Simulation summary

We ran r²SCAN+U on Dy2VO5 (space group P2_1/c) (remark: 4f levels left out) and found that its calculated band gap is 1.43 eV.

We ran HSE on Li2GaGeS4 (space group Pmn2_1) and found that its calculated band gap is 0.00 eV.

When Zn2AlO2N (space group Cmc21) is calculated with HSE, the calculated band gap is 3.31 eV.

When Cs2B2S3O13 (space group P2_1/c) is calculated with HSE, the calculated band gap is 7.94 eV.

When Cs3NdMo3O12 (space group Pnma) is calculated with HSE (remark: 4f levels left out), the calculated band gap is 5.27 eV.

When C11H19NO (space group P-1) is calculated with HSE, the calculated band gap is 3.99 eV.

We ran HSE on CsCuZrSe3 (space group Cmcm) and found that its calculated band gap is 1.00 eV.

We ran r²SCAN on D019 Ti3Ga and found that its calculated band gap is 0.00 eV.

We ran r²SCAN on ZrVP (space group P4/nmm) and found that its calculated band gap is 0.00 eV.

When Nd2MoTe4O14 (space group P-1) is calculated with HSE (remark: 4f levels left out), the calculated band gap is 4.42 eV.

When Dy2GeO5 (space group C2/c) is calculated with HSE (remark: 4f levels left out), the calculated band gap is 5.75 eV.

When PbIBr (space group P3m1) is calculated with HSE, the calculated band gap is 3.17 eV.

When CsLuW2O8 (space group P2/c) is calculated with HSE, the calculated band gap is 4.95 eV.

We ran HSE on Tl3Mo10O30 (space group C2/m) and found that its calculated band gap is 0.00 eV.

We ran HSE on K3Y2RhO6 (space group C2/m) and found that its calculated band gap is 3.76 eV.

When BaTmFe4O7 (space group P2_1) is calculated with HSE (remark: 4f levels left out), the calculated band gap is 2.30 eV.

When Na2BiSbS4 (space group P2/m) is calculated with HSE, the calculated band gap is 1.66 eV.

We ran r²SCAN on Mg2ScHf3N6 (space group C2/m) and found that its calculated band gap is 0.00 eV.

We ran r²SCAN+rVV10 on Sr2U(SeH)Se4 (space group Cmc2_1) and found that its calculated band gap is 0.83 eV.

When C14H18N4O3 (space group P-1) is calculated with HSE, the calculated band gap is 4.31 eV.

When In3SbSe6 (space group P2_1/m) is calculated with HSE, the calculated band gap is 1.13 eV.

We ran HSE on Cr2TiO5 (space group Cmcm) and found that its calculated band gap is 3.00 eV.

When Ba2ZnAsP (space group Pmmn) is calculated with HSE, the calculated band gap is 0.63 eV.

We ran r²SCAN+rVV10 on 1T-PdS2 (space group P-3m1) and found that its calculated band gap is 0.00 eV. As measured, PdS2 (Pbca) has a band gap of 0.8 eV (powder, upper end of quoted experimental range 0.7-0.8 eV).

We ran HSE on WP5O15 (space group P2_1/m) and found that its calculated band gap is 2.21 eV.

We ran HSE on RbYHgTe3 (space group Cmcm) and found that its calculated band gap is 1.67 eV.

We ran HSE on C5H6ClN3 (space group P2_1/c) and found that its calculated band gap is 4.27 eV.

We ran r²SCAN on FeCo2NiN (space group P4/mmm) and found that its calculated band gap is 0.00 eV.

We ran r²SCAN on Sr2ZnRhO6 (space group P21/c) and found that its calculated band gap is 0.49 eV.

We ran HSE on beta-Zr2O(PO4)2 and found that its calculated band gap is 6.03 eV.

When CdNpVO6 (space group C2/c) is calculated with HSE, the calculated band gap is 2.89 eV.

We ran HSE on K2TlVSe4 (space group I-42m) and found that its calculated band gap is 2.12 eV.